| Crystal | Symmetry | System | Method | Remark | Result | expt. |
|---|---|---|---|---|---|---|
| YScInN3 | C2/m | - | PBEsol | - | hole mass (harmonic mean over directions) 0.569 m_e | - |
| Sn2GeSiO8 | Cmm2 | - | AM05 | - | formation energy -1.72 eV/atom | - |
| Ni3Cu5 | P2/m | (010) biaxial strain, ε = +0.75% | SevenNet-0 (machine-learned potential) | - | volume 11.5 Å³/atom | - |
| Sr2Co2O5 | Cc | - | PBE+U | - | volume 13.7 Å³/atom | Sr2Co2O5 (Ima2): volume 13.36 Å³/atom (diffraction) |
| Sr3MgPtO6 | R-3c | [1-100] axis strained uniaxially by -1.6% | PBE | doubtful | electron effective mass 5.14 m_e | - |
| nickel monotelluride | - | freestanding sheet, isotropic in-plane strain of +3.6% | PW91+SOC | - | calculated band gap 0.00 eV | - |
| ScZnInO4 | R3m | -1% biaxial strain in the (0001) plane | MACE-MPA-0+D3(BJ) (machine-learned potential) | - | energy relative to the unstrained cell 2.444 meV/atom; mean in-plane stress, positive in tension -3.115 GPa | - |
| MnBi2Te4 | - | freestanding sheet, isotropic in-plane strain of +1% | PBE | - | electron affinity 4.19 eV | - |
| platinic oxide | - | freestanding sheet, isotropic in-plane strain of -0.8% | HSE06@PBE | - | electron affinity 4.71 eV | - |
| In5GaAs6 | Cm | +3.6% biaxial strain parallel to (001), zero out-of-plane strain | HSE06 | doubtful: the gap is so narrow that the bands may be crossed or inverted | calculated smallest direct gap 0.176 eV | - |
| Ga2AlP3 | I-4m2 | (110) biaxial strain, ε = +1% | PET-MAD-S 1.6 (machine-learned potential) | - | energy relative to the unstrained cell 1.704 meV/atom; mean in-plane stress, positive in tension 1.271 GPa | - |
| AuAg7InSn | Pm | [001] axis strained uniaxially by +1.6% | SevenNet-0 (machine-learned potential) | - | volume 19.5 Å³/atom | - |
| CaFeSi2O6 | C2/c | spins alternating (001) planes | HSE06 | - | magnetic moment 0.00 μB/atom | - |
| NbSnSe4 | P-3m1 | - | PBE+D3(BJ) | - | density 6.310 g/cm³; mean distance to the nearest neighbour 2.659 Å; lattice constant a 3.647 Å; lattice constant c 12.05 Å; mean distance from the Nb site to its 6 nearest neighbours 2.636 Å | - |
| Li2TaNbS6 | R3 | - | MACE-MPA-0 (machine-learned potential) | - | volume 19.6 Å³/atom | - |
| PdNi3In2 | P-6m2 | (0001) biaxial strain, ε = -0.5% | PBEsol | - | lattice constant a 5.019 Å; lattice constant c 4.320 Å; density 9.024 g/cm³; mean distance to the nearest neighbour 2.525 Å; shortest distance from In to its first shell of neighbours 2.510 Å; longest distance from In to its first shell of neighbours 2.898 Å | - |